{"compound": "V5O11", "space_group": "#2", "method": "r²SCAN+U", "V/N [A^3/atom]": 13}
{"compound": "Sr2HfSnN4", "space_group": "P2/m", "method": "HSE06 hybrid DFT", "theoretical electronic band gap [eV]": 2.0}
{"compound": "tetragonal LiBO2", "method": "r²SCAN+D4", "mass per unit volume [g/cm^3]": 2.92, "decomposition energy ΔEd (compound minus competing phases) [meV/atom]": -36, "measured": "LiBO2 (phase not stated): density 2.18 g/cm³ (298 K, monoclinic)"}
{"compound": "Cs2PdBiAs", "space_group": "#11", "method": "r2SCAN meta-GGA", "mass per unit volume [g/cm^3]": 5.75, "decomposition energy ΔEd (compound minus competing phases) [meV/atom]": 17, "E_coh per atom [eV/atom]": 2.69}
{"compound": "Th2RuTe", "space_group": "#194", "method": "DFT (PBE)", "mass per unit volume [g/cm^3]": 9.91, "decomposition energy ΔEd (compound minus competing phases) [meV/atom]": -86, "E_coh per atom [eV/atom]": 6.32, "density of states at the Fermi level [per eV per atom]": 0.26}
{"compound": "HoPtSn", "space_group": "#189", "method": "r2SCAN meta-GGA", "V/N [A^3/atom]": 21, "measured": "volume 21.00 Å³/atom (diffraction)"}
{"compound": "RbLaV2O6", "space_group": "#123", "method": "r²SCAN+U", "mass per unit volume [g/cm^3]": 4.60, "decomposition energy ΔEd (compound minus competing phases) [meV/atom]": 103}
{"compound": "Lu3Rh3As2", "space_group": "#189", "method": "r2SCAN meta-GGA", "E_f [eV/atom]": -1.2}
{"compound": "K2PdI6", "space_group": "#225", "method": "r²SCAN+rVV10", "net magnetization [μB per atom]": 0.0}
{"compound": "Cs2NiCl6", "space_group": "#225", "method": "r2SCAN meta-GGA", "r2SCAN electronic dielectric constant": 3.65}
{"compound": "HgRhF6", "space_group": "#148", "method": "r2SCAN meta-GGA", "remark": "the magnetic order is undecided", "largest site-resolved magnetic moment [Bohr magnetons]": 0.58, "magnetization [T]": 0.00, "lowest energy among non-FM spin configurations, referenced to FM [meV per magnetic atom]": 0.0}
{"compound": "Cs3GaPb4", "space_group": "Cmcm", "method": "r2SCAN meta-GGA", "mass per unit volume [g/cm^3]": 5.45, "E_coh per atom [eV/atom]": 2.32}
{"compound": "KBe4F9", "space_group": "#188", "method": "r²SCAN0", "net magnetization [μB per atom]": 0.0}
{"compound": "VI3", "space_group": "#148", "method": "r2SCAN meta-GGA", "E_f [eV/atom]": -0.7, "measured": "formation enthalpy -67 kcal/mol (BiI3 type, 298 K)"}
{"compound": "Rb2TlInH4", "space_group": "#26", "method": "HSE06 hybrid DFT", "theoretical minimum direct energy gap [eV]": 1.25, "theoretical E_gap with SO coupling [eV]": 1.23, "mass per unit volume [g/cm^3]": 4.20, "decomposition energy ΔEd (compound minus competing phases) [meV/atom]": 30}
{"compound": "Zn2SiS4", "space_group": "#82", "method": "r²SCANh", "theoretical electronic band gap [eV]": 3.9}